- rutile TiO2 in P42/mnm: MACE-MPA-0+D3(BJ) (machine-learned potential) mean atomic volume 10.5 Å^3/atom; vs lab value: volume = 10.39 Å³/atom (diffraction)
- Cd1 Hg1 Se2 in R3m, #160: GGA-PBE mean atomic volume 30.5 Å^3/atom
- Ga1 N1 Zn3 in Pm-3m, #221: AM05 mean atomic volume 13.9 Å^3/atom
- Zr2CN in P4/mmm: GGA-PBEsol mean atomic volume 12.3 Å^3/atom